Calculated properties

formula  symmetry  case  method  remark  E<sub>vac</sub> − E<sub>VBM</sub> [eV]  experiment
WMoSe3Te  P2/m  sheet, 1 layer  PBE+D3(BJ)  doubtful  4.82  -
YInN2  R-3m  (11-20) surface, 3.4 Å film  GGA-PBE  -  3.85  -
CrNaSe<sub>2</sub>(11-20)  R-3m  film thickness 7.4 Å  GGA-PBE  -  4.16  -
TlRbTe(010)  Pnma  film thickness 10.2 Å  GGA-PBEsol  -  3.80  -
chalcopyrite CuAlS2  I-42d  (110) surface, 9.4 Å film  GGA-PBEsol  -  5.60  -
Bi2Se3  Pnma  (010) surface, 6.2 Å film  HSE06@PBE  -  5.33  -
ZrSiC<sub>2</sub>(10-10)  P6<sub>3</sub>mc  film thickness 5.7 Å  r²SCAN  -  2.94  -
BiSbO<sub>4</sub> (bismuth antimonate)  Cmmm  (010) surface plane, film thickness 14.9 Å  PBE+D4  -  6.11  -
hexagonal La2O3  P-3m1  (0001) surface, 12.4 Å film  vdW-DF2  -  5.87  -
GeSiAs<sub>2</sub>O(010)  Cc  film thickness 12.7 Å  AM05  -  5.09  -
antifluorite dipotassium sulfide(111)  -  film thickness 17.2 Å  HSEsol  -  3.92  -
Mo2SeS3  -  sheet  rSCAN  doubtful  5.78  -
MoSeTe  P6<sub>3</sub>mc  two-dimensional structure, 2-layer-thick film  LDA  doubtful  4.33  -
α-molybdic oxide  Pnma  two-dimensional structure, 2-layer-thick film  rev-vdW-DF2  -  8.67  MoO3 (Pnma): ionisation energy = 9.5 eV
tetragonal SiS2  I-42d  (110) surface, 13.4 Å film  TPSS  -  6.86  -
LiCl (lithium chloride)  P6<sub>3</sub>mc  (11-20) surface plane, film thickness 13.7 Å  GGA-PBEsol  -  7.57  -
GeTe (germanium(II) telluride)  -  two-dimensional structure  LAK  -  3.76  -
rutile (titanium(IV) oxide)  -  (001) surface plane, film thickness 5.8 Å  GGA-PBEsol  -  6.79  ionisation energy = 7.57 eV (single crystal, (001) face, UPS work function plus XPS valence-band edge)
SnGeSiN<sub>4</sub>(010)  P2<sub>1</sub>/m  film thickness 7.8 Å  GGA-PBE  -  5.44  -
HfCaNP(11-20)  R3m  film thickness 7.0 Å  rev-vdW-DF2  -  4.06  -
As<sub>2</sub>Se<sub>3</sub> (arsenic(III) selenide)  -  two-dimensional structure  LDA  -  5.35  -
Pt<sub>2</sub>ZrSe<sub>3</sub>Te<sub>3</sub>  Cm  two-dimensional structure, layer number N = 1  rev-vdW-DF2  doubtful  4.67  -
CdSnAs<sub>2</sub> (cadmium tin diarsenide)  R-3m  (11-20) surface plane, film thickness 4.0 Å  GGA-PBEsol  -  5.08  -
CdI2-type magnesium diiodide  P-3m1  two-dimensional structure, layer number N = 1  r2SCAN+D3(BJ)  -  6.67  -
Al<sub>2</sub>InN<sub>3</sub>(11-20)  P3m1  film thickness 8.1 Å  PBE+D3  -  5.06  -
In2AlP3  Cc  (010) surface, 3.5 Å film  r²SCAN  -  5.74  -
SnPbO<sub>2</sub>  I-4m2  two-dimensional structure, 2-layer-thick film  HSE06  -  4.71  -
ZnMg<sub>2</sub>O<sub>3</sub>(100)  C2/m  film thickness 19.2 Å  GGA-PBE  -  5.15  -
β-GaS  P63/mmc  sheet, 2 layers  optB88-vdW  -  6.06  GaS (P63/mmc): ionisation energy = 6.5 eV (ultraviolet photoemission in ultrahigh vacuum)
wurtzite HgSe  P63mc  (11-20) surface, 6.5 Å film  HSE06  -  6.03  HgSe (F-43m): ionisation energy = 5.8 eV (photoelectric threshold)
Sb2Te3  R-3m  sheet, 1 layer  r2SCAN+rVV10  -  5.04  -
In<sub>3</sub>AsSb<sub>2</sub>(11-20)  P3m1  film thickness 9.0 Å  GGA-PBEsol  -  4.69  -